| Compound | Symmetry | System | Theory | Remark | Result | experiment |
|---|---|---|---|---|---|---|
| O6 Pb2 Sn1 Ti1 | P4/mmm, no. 123 | - | RPBE | - | calculated energy gap 2.19 eV | - |
| Li2 Mg1 O8 P2 Sr1 | P3̄, no. 147 | - | DFT-PBE | - | bulk modulus B_0 89 GPa | - |
| Al1 B5 N6 | Amm2, no. 38 | - | HSE06@PBE | - | calculated energy gap 4.24 eV | - |
| Ge2TeSe | - | sheet, +1% uniaxial strain along a shortest lattice vector | DFT (LDA) | - | reciprocal of the direction-averaged inverse hole effective mass 0.284 m0 | - |
| Mg6 S4 Se1 Te1 | P3, no. 143 | - | DFT-PBE | - | calculated lowest direct bandgap 2.693 eV | - |
| HfZrO4 | P4/nbm | - | DFT-r2SCAN | doubtful | reciprocal of the direction-averaged inverse hole effective mass 1.185 m0 | - |
| Cd2AsCl | P3m1 | +1.2% biaxial strain in the (0001) plane | PET-OMAD-S+D3(BJ) (machine-learned potential) | doubtful: it relaxed to a cell whose proportions differ from the given one's by over 8% | lowest optical-branch frequency at the BZ center (negative for an imaginary mode) 19.86 cm^-1 | - |
| Br4 Cs6 O1 | R3̄c, no. 167 | - | SevenNet-0 (machine-learned potential) | - | mean atomic volume 45.6 A^3/atom | - |
| Nb1 Re1 S3 Se1 | - | nanosheet | DFT (LDA) | doubtful | electron affinity 4.92 eV | - |
| NiBi2HfO6 | R3 | - | DFT-PBEsol | - | mean atomic volume 13.0 A^3/atom | - |
| rock salt CsCl | - | - | DFT-PBEsol | - | mean atomic volume 41.1 A^3/atom | volume = 43.24 Å³/atom (diffraction) |
| C2 Ta1 Ti1 | P6̄m2, no. 187 | - | DFT-PBEsol | - | crystallographic density D_x 8.479 g/cm3; mean nearest-neighbour distance 2.099 angstrom; length of lattice vector a 3.635 angstrom; length of lattice vector c 4.327 angstrom; mean Ta-site bond distance (CN = 4) 2.115 angstrom | - |
| Ge2CO2 | - | sheet, +1.5% biaxial strain in its plane | PET-MAD-S 1.6 (machine-learned potential) | - | E_strained − E_unstrained 4.621 meV per atom; average in-plane stress (tensile positive) 2.463 N/m | - |
| Au1 Cs2 F4 | I4/mmm, no. 139 | -1.2% equibiaxial strain in (001) | DFT-PBEsol | - | length of lattice vector a 4.629 angstrom; length of lattice vector c 13.92 angstrom; crystallographic density D_x 5.997 g/cm3; mean nearest-neighbour distance 2.397 angstrom; min. Au–1NN distance 2.095 angstrom; maximum first-shell Au–neighbour separation r_max 2.315 angstrom | - |
| Ge1 O4 Si1 | I4̄m2, no. 119 | - | DFT-PBEsol | - | length of lattice vector a 3.604 angstrom; length of lattice vector c 8.852 angstrom; crystallographic density D_x 4.758 g/cm3; mean nearest-neighbour distance 1.797 angstrom | - |
| BiFeS3 | R3m | - | DFT-PBEsol | doubtful | net magnetic moment μ 0.54 μB/atom | - |
| Cs1 Cu1 H4 O5 S1 | Cm, no. 8 | - | MACE-MPA-0 (machine-learned potential) | - | mean atomic volume 14.0 A^3/atom | - |
| Sb10Se3 | R-3m | - | PBE+D3(BJ) | - | mean atomic volume 28.4 A^3/atom | - |
| C3 N3 Nb2 Ti4 | Pm, no. 6 | +0.8% equibiaxial strain in (001) | SevenNet-l3i5 (machine-learned potential) | - | E_strained − E_unstrained 1.937 meV per atom; ⟨σ_∥⟩ (tension positive) 3.711 GPa | - |
| O6 Si2 Sn1 | C2, no. 5 | pressurized to 4 GPa | PBE0@PBE | - | calculated lowest direct bandgap 6.285 eV | - |
| Al1 Ba2 Se6 Ta1 | P4/mmm, no. 123 | pressurized to 1 GPa | DFT-PBE | - | mean atomic volume 26.4 A^3/atom | - |
| In2 S3 | R3̄, no. 148 | - | DFT (LDA) | - | mean atomic volume 22.2 A^3/atom | In2 S3 (R-3c): volume = 21.83 Å³/atom (diffraction) |
| Pt1 S2 Se2 Sn1 | - | nanosheet | RPBE | doubtful | electron affinity 4.78 eV | - |
| Co5 Pd3 | Pm, no. 6 | +0.5% equibiaxial strain in (100) | DFT-PBEsol | - | density of states within about 0.2 eV of the Fermi energy 0.891 states/eV per atom; spin polarisation in the vicinity of the Fermi level -63.47 %; maximum local spin moment 1.826 μB; E_strained − E_unstrained 0.729 meV per atom; ⟨σ_∥⟩ (tension positive) 1.860 GPa | - |
| Mg2ZnO3 | P-3m1 | +2% biaxial strain in the (0001) plane | DFT (LDA) | - | calculated energy gap 3.18 eV | - |
| S4 Se4 Sn3 Zr1 | - | nanosheet | DFT-PBE | - | calculated energy gap 0.26 eV | - |
| Hf2 O6 Rb1 Sc1 | Amm2, no. 38 | at the lattice parameters of KScHf₂O₆ | DFT-r2SCAN | - | calculated energy gap 3.92 eV | - |
| Al1 Ga1 N2 | P3m1, no. 156 | - | DFT-PBE | - | mean atomic volume 11.2 A^3/atom | - |
| Hf1 S2 | P6₃mc, no. 186 | - | PBE+D3(BJ) | - | bulk modulus B_0 40 GPa | Hf1 S2 (P-3m1): bulk modulus = 31.9 GPa |
| Fe3 In1 Rh4 | Pmmm, no. 47 | - | DFT-PBE | - | net magnetic moment μ 1.57 μB/atom | - |
| Al1 In3 Sb4 | Pmm2, no. 25 | - | PBE0 | - | calculated energy gap 1.46 eV | - |
| C1 Ge1 Sn1 V1 | P3m1, no. 156 | - | PET-OMat-S (machine-learned potential) | not the ground state | shear modulus (VRH average) 15.11 GPa; modulus of elasticity (Hill average) 42.17 GPa; elastic stiffness constant C11 81.88 GPa; elastic stiffness constant C12 47.31 GPa; elastic stiffness constant C13 82.77 GPa; elastic stiffness constant C33 133.4 GPa | - |